Simulation summary

crystal & symmetry & system & theory & result & measured \\
\hline
B2 RuTa & - & - & DFT (PBE) & a 3.174 Å; crystallographic density D$_{x}$ 14.64 g/cm³; mean NN distance 2.749 Å & a = 3.187 Å (diffraction); RuTa (L1_0, P4/mmm): density = 14.83 g/cm³ \\
ZrSe3 & P21/m & +1% uniaxial strain along [010] & r2SCAN+D3(BJ) & a 5.418 Å; b lattice parameter 3.797 Å; c 9.445 Å; crystallographic density D$_{x}$ 5.658 g/cm³; mean NN distance 2.542 Å; shortest Se–X distance (X in the first shell) 2.345 Å & ZrSe3 (P21/m): a = 5.411, b = 3.749, c = 9.44 Å (on the paper's own axes) \\
CoCuAl & Fmmm, #69 & - & DFT (PBEsol) & a 4.596 Å; b lattice parameter 7.740 Å; c 8.359 Å; crystallographic density D$_{x}$ 6.677 g/cm³; mean NN distance 2.319 Å & - \\
BaMg$_{2}$P$_{2}$ & P$\bar{3}$m1, #164 & +1.5% equibiaxial strain in (0001) & DFT (PBEsol) & a 4.407 Å; c 7.435 Å; crystallographic density D$_{x}$ 3.292 g/cm³; mean NN distance 2.745 Å; shortest Ba–X distance (X in the first shell) 3.253 Å; longest Ba bond length in the first coordination shell 3.253 Å & unstrained BaMg2P2 (P-3m1): a = 4.367 Å (powder, Guinier X-ray diffraction) \\
TmFe5Ge & Pnma, No. 62 & - & DFT (PBE) & a 7.888 Å; b lattice parameter 4.884 Å; c 9.993 Å & - \\
TaNbO$_{5}$ & C2/m, #12 & - & r2SCAN meta-GGA & a 7.681 Å; b lattice parameter 7.720 Å; c 6.823 Å; crystallographic density D$_{x}$ 6.064 g/cm³; mean NN distance 1.928 Å; β angle of the conventional unit cell 106.7 ° & - \\
VWN2 & Pmm2 & - & DFT (PBEsol) & a 2.745 Å; b lattice parameter 2.801 Å; c 4.826 Å; crystallographic density D$_{x}$ 11.76 g/cm³; mean NN distance 2.106 Å; shortest W–X distance (X in the first shell) 2.121 Å & - \\
MgGeTe$_{3}$ & Pm, #6 & -1.2% equibiaxial strain in (001) & rev-vdW-DF2 & a 9.883 Å; b lattice parameter 4.275 Å; c 14.02 Å; crystallographic density D$_{x}$ 5.380 g/cm³; mean NN distance 2.827 Å; shortest Te–X distance (X in the first shell) 2.786 Å & - \\
Cr$_{2}$Nb$_{2}$C$_{3}$Si & P3m1, #156 & +1% equibiaxial strain in (0001) & DFT-LDA & a 3.036 Å; c 21.51 Å; crystallographic density D$_{x}$ 6.844 g/cm³; mean NN distance 2.135 Å; shortest Si–X distance (X in the first shell) 2.494 Å; longest Si bond length in the first coordination shell 3.155 Å & - \\
PdNb$_{2}$S$_{3}$Se$_{3}$ & Cm, #8 & uniaxially strained by +0.8% along [010] & PBE+D3(BJ) & a 11.97 Å; b lattice parameter 3.305 Å; c 10.05 Å; crystallographic density D$_{x}$ 5.789 g/cm³; mean NN distance 2.460 Å; shortest Se–X distance (X in the first shell) 2.451 Å & - \\
MnGeO$_{3}$ ilmenite & - & at a pressure of 20 GPa & r2SCAN meta-GGA & a 4.902 Å; c 13.78 Å; crystallographic density D$_{x}$ 6.102 g/cm³; mean NN distance 1.871 Å; shortest Mn–X distance (X in the first shell) 2.020 Å; longest Mn bond length in the first coordination shell 2.224 Å & MnGeO3 (R-3) at ambient pressure: a = 5.015, c = 14.324 Å (X-ray diffraction); MnGeO3 (orthopyroxene (enstatite type), Pbca) at ambient pressure: density = 4.777 g/cm³ (X-ray lattice constants) \\
AlB5N6 & Amm2 & at 6 GPa & rev-vdW-DF2 & a 5.960 Å; b lattice parameter 2.576 Å; c 13.70 Å; crystallographic density D$_{x}$ 2.607 g/cm³; mean NN distance 1.468 Å; shortest N–X distance (X in the first shell) 1.370 Å & - \\
Ca$_{3}$Ru$_{2}$MnO$_{9}$ & P1, #1 & - & PBE+U & a 5.423 Å; b lattice parameter 5.449 Å; c 6.900 Å & - \\
ordered ZnS$_{0.8}$Se$_{0.2}$ & R3m, #160 & - & DFT (PBEsol) & a 3.825 Å; c 46.99 Å; crystallographic density D$_{x}$ 4.469 g/cm³; mean NN distance 2.330 Å & - \\
Fe$_{2}$OSe & Cmmm, #65 & +2% equibiaxial strain in (001) & DFT (PBEsol) & a 5.532 Å; b lattice parameter 5.548 Å; c 3.448 Å; crystallographic density D$_{x}$ 6.485 g/cm³; mean NN distance 2.121 Å; shortest Fe–X distance (X in the first shell) 1.959 Å & - \\
Fe$_{6}$CoNi & Amm2, #38 & +0.5% equibiaxial strain in (001) & DFT (PBEsol) & a 2.824 Å; b lattice parameter 7.954 Å; c 7.886 Å; crystallographic density D$_{x}$ 8.488 g/cm³; mean NN distance 2.407 Å; shortest Ni–X distance (X in the first shell) 2.414 Å & - \\
ordered Sn$_{0.5}$Ge$_{0.5}$Te & Cm, #8 & -1.5% equibiaxial strain in (100) & DFT-LDA & a 7.518 Å; b lattice parameter 4.212 Å; c 7.372 Å; crystallographic density D$_{x}$ 6.712 g/cm³; mean NN distance 2.893 Å; longest Te bond length in the first coordination shell 3.179 Å & - \\
KLiTa$_{2}$O$_{6}$ & R3, #146 & at a pressure of 3 GPa & DFT (PBEsol) & a 5.470 Å; c 13.78 Å; crystallographic density D$_{x}$ 7.029 g/cm³; mean NN distance 2.017 Å; shortest Ta–X distance (X in the first shell) 1.929 Å; longest Ta bond length in the first coordination shell 2.039 Å & - \\
ordered ZrS$_{1.5}$Te$_{0.5}$ & Pmn2$_{1}$, #31 & -1% equibiaxial strain in (010) & rev-vdW-DF2 & a 3.559 Å; b lattice parameter 13.14 Å; c 6.217 Å; crystallographic density D$_{x}$ 4.639 g/cm³; mean NN distance 2.577 Å; shortest Te–X distance (X in the first shell) 2.865 Å & - \\
YInTe$_{2}$Cl$_{2}$ & - & atomically thin sheet & DFT (PBE) & a 7.910 Å; b lattice parameter 8.079 Å; mean NN distance 2.683 Å; separation of the outermost nuclei along the surface normal 3.536 Å; shortest Y–X distance (X in the first shell) 2.663 Å; longest Y bond length in the first coordination shell 3.170 Å & - \\
TaW2MoS8 & P-6m2 & -1% biaxial strain in the (0001) plane & PBE+D3(BJ) & a 3.158 Å; c 24.16 Å; crystallographic density D$_{x}$ 7.171 g/cm³; mean NN distance 2.414 Å; shortest W–X distance (X in the first shell) 2.408 Å; longest W bond length in the first coordination shell 2.408 Å & - \\
Mn$_{2}$PbNb$_{2}$O$_{9}$ & Cmc2$_{1}$, #36 & - & PBE+U & a 24.14 Å; b lattice parameter 5.663 Å; c 5.560 Å & - \\
HfRhGe & P$\bar{6}$2m, #189 & at a pressure of 8 GPa & r2SCAN meta-GGA & a 6.486 Å; c 3.866 Å; crystallographic density D$_{x}$ 12.53 g/cm³; mean NN distance 2.572 Å; shortest Ge–X distance (X in the first shell) 2.486 Å; longest Ge bond length in the first coordination shell 2.758 Å & HfRhGe (P-62m) at ambient pressure: a = 6.591, c = 3.882 Å (X-ray powder diffraction) \\
NiCu$_{3}$ & Cmmm, #65 & - & r2SCAN meta-GGA & a 2.665 Å; b lattice parameter 4.099 Å; c 8.213 Å; crystallographic density D$_{x}$ 9.229 g/cm³; mean NN distance 2.430 Å; shortest Ni–X distance (X in the first shell) 2.425 Å & - \\
Fe$_{7}$W & Im$\bar{3}$m, #229 & - & DFT (PBEsol) & a 5.704 Å; crystallographic density D$_{x}$ 10.28 g/cm³; mean NN distance 2.470 Å; shortest W–X distance (X in the first shell) 2.470 Å; longest W bond length in the first coordination shell 2.470 Å & - \\
HfZr3C4 & Pm-3m & +2% uniaxial strain along [111] & r2SCAN meta-GGA & a 4.713 Å; crystallographic density D$_{x}$ 7.940 g/cm³; mean NN distance 2.356 Å; shortest Hf–X distance (X in the first shell) 2.356 Å; longest Hf bond length in the first coordination shell 2.356 Å; avg. transverse strain ε$_{T}$ -0.387 % & - \\
HfTiSi2 & Pmc21 & +1.2% uniaxial strain along [100] & DFT (PBEsol) & a 3.741 Å; b lattice parameter 5.099 Å; c 6.646 Å; crystallographic density D$_{x}$ 7.401 g/cm³; mean NN distance 2.530 Å; shortest Hf–X distance (X in the first shell) 2.613 Å & - \\
BaSnO$_{2}$S & P4/mmm, #123 & - & DFT (PBE) & a 4.281 Å; c 5.062 Å; crystallographic density D$_{x}$ 5.729 g/cm³; mean NN distance 2.396 Å; shortest O–X distance (X in the first shell) 2.141 Å; longest O bond length in the first coordination shell 2.141 Å & - \\
ordered PdTe$_{0.5}$Se$_{1.5}$ & P2$_{1}$, #4 & -0.75% equibiaxial strain in (010) & DFT (PBEsol) & a 6.220 Å; b lattice parameter 6.313 Å; c 6.232 Å; crystallographic density D$_{x}$ 7.837 g/cm³; mean NN distance 2.557 Å; shortest Pd–X distance (X in the first shell) 2.526 Å & - \\
MgHfTa$_{2}$O$_{8}$ & C2, #5 & uniaxially strained by +1% along [001] & DFT (PBE) & a 6.810 Å; b lattice parameter 10.75 Å; c 4.992 Å; crystallographic density D$_{x}$ 8.487 g/cm³; mean NN distance 1.953 Å; shortest Mg–X distance (X in the first shell) 2.101 Å & - \\
WGeSi & I4mm, #107 & -1.5% equibiaxial strain in (001) & DFT (PBEsol) & a 3.208 Å; c 8.070 Å; crystallographic density D$_{x}$ 11.38 g/cm³; mean NN distance 2.619 Å; shortest Ge–X distance (X in the first shell) 2.648 Å; longest Ge bond length in the first coordination shell 2.667 Å & - \\
TiO$_{2}$ (anatase) & - & -2.4% equibiaxial strain in (001) & DFT (PBE) & a 3.711 Å; c 10.09 Å; crystallographic density D$_{x}$ 3.818 g/cm³; mean NN distance 1.918 Å; shortest Ti–X distance (X in the first shell) 1.918 Å; longest Ti bond length in the first coordination shell 2.037 Å & unstrained TiO2 (anatase, I41/amd): a = 3.784, c = 9.515 Å, density = 3.894 g/cm³ (298 K) \\